Ta2NbCrN4 in P3m1 was studied in DFT (PBE), where its DOS within ~0.2 eV of E_F equals 0.330 states/eV per atom, its electron spin polarization in an energy window around E_F equals 1.62 % and its max. atomic spin moment m_s equals 1.557 μB.
Within DFT (r2SCAN), cubic SrZrO3 in Pm-3m is found to have a V/N of 14.3 Å3/atom. Experiment gives SrZrO3 (Pnma) a volume of 13.79 Å³/atom (diffraction).
cubic HfO3Sr in Pm-3m was studied in DFT (r2SCAN), where its D_calc equals 7.536 g/cc and its unit-cell edge length a equals 4.106 Å. In the lab, it shows a = 4.08 Å (E2_1 (perovskite type)). In the lab, HfO3Sr (orthorhombic perovskite, Pnma) shows a density of 7.6 g/cm³.
Within PET-OMat-S (machine-learned potential), Mg2O3Zn in P-3m1 is found to have a min. optical phonon freq. at Γ (imag. as negative) of 130.7 cm^-1.
CuIr2Ni in I4/mmm was studied in SCAN, where its calculated electronic band gap equals 0.00 eV.
β-GaSe in P63/mmc (at 1.5 GPa) was studied in r2SCAN+D3(BJ), where its CBM effective mass equals 0.34 m0. Experiment gives GaSe (hexagonal, P63/mmc) at ambient pressure an electron mass of 0.5 m_e (in the basal plane).
Within MACE-MPA-0 (machine-learned potential), Ba2Ca2O8Pd3Zn in P4/mmm is found to have an E_form of -1.77 eV atom⁻¹.
Within DFT-LDA, C4Ta3W in P2/m is found to have a D_calc of 15.10 g/cc and an average nearest-neighbor distance ⟨d_NN⟩ of 2.195 Å.
Within DFT (PBEsol), vacancy-ordered double perovskite Cl6Cs2Sn (-2% (001) biaxial strain) is found to have a strain-induced change in total energy of 1.668 meV atom⁻¹ and a mean in-plane stress σ_∥ (positive = tensile) of -0.456 GPa.
ordered Ba0.5Sr0.5Zr0.5Ti0.5O3 in Pmm2 (uniaxial strain ∥ [001]: -2.4%, transverse dimensions constant) was studied in LAK, where its CBM effective mass equals 0.68 m0.
VW in Cmmm was studied in DFT (PBE), where its N(E_F) equals 0.882 states/eV per atom and its average electron speed at the Fermi level equals 5.042 10⁵ m/s.
Within DFT (PBEsol), Cu3Au-type Pt3Ti (-1.2% (001) biaxial strain) is found to have a min. optical phonon freq. at Γ (imag. as negative) of 98.96 cm^-1.
Mg2P2Sr in P-3m1 was studied in DFT (PBE), where its directional harmonic mean hole mass ⟨1/m_h*⟩⁻¹ equals 0.344 m0.
ordered Mg0.75Zn0.25O in R3m was studied in rigid-ion Morse (force field), where its V/N equals 9.5 Å3/atom.
Within DFT (PBE), ordered Sc0.25Ga0.5Al0.25N in Pm is found to have a min. optical phonon freq. at Γ (imag. as negative) of 141.4 cm^-1.
ordered CuGa0.5Al0.5O2 in P2/m (under 10 GPa) was studied in MACE-MPA-0+D3(BJ) (machine-learned potential), where its V/N equals 10.0 Å3/atom.
Within PET-OMAD-S (machine-learned potential), hexagonal Na3Sb in P63/mmc (+0.8% (0001) biaxial strain) (remark: without LO-TO splitting) is found to have an ω_max(Γ) of 197 cm^-1.
Within DFT (r2SCAN), CoGePtSi in P21 (uniaxially strained by +2.4% along [100]) is found to have a V/N of 13.5 Å3/atom.
Within rev-vdW-DF2, a two-dimensional (2D) nanosheet of Se2Sn is found to have a min. optical phonon freq. at Γ (imag. as negative) of 102.0 cm^-1.
Within PET-OMAD-S (machine-learned potential), YScInN3 in Cmmm is found to have an E_form of -1.20 eV atom⁻¹.
Within hybrid DFT (HSE06), Br3InSn in Pnma is found to have a calculated lowest direct bandgap of 2.688 eV.
Within rev-vdW-DF2, ReSe4W in P-6m2 is found to have a V/N of 20.3 Å3/atom.
Al3As5Ga3N in Pm (uniaxially strained by +2.4% along [001]) was studied in PET-MAD-S 1.6 (machine-learned potential), where its V/N equals 20.6 Å3/atom.
Within DFT (PBEsol), Sb in Pm-3m is found to have a V/N of 28.7 Å3/atom. Experiment gives Sb (Pm-3m) a volume of 31.55 Å³/atom (diffraction).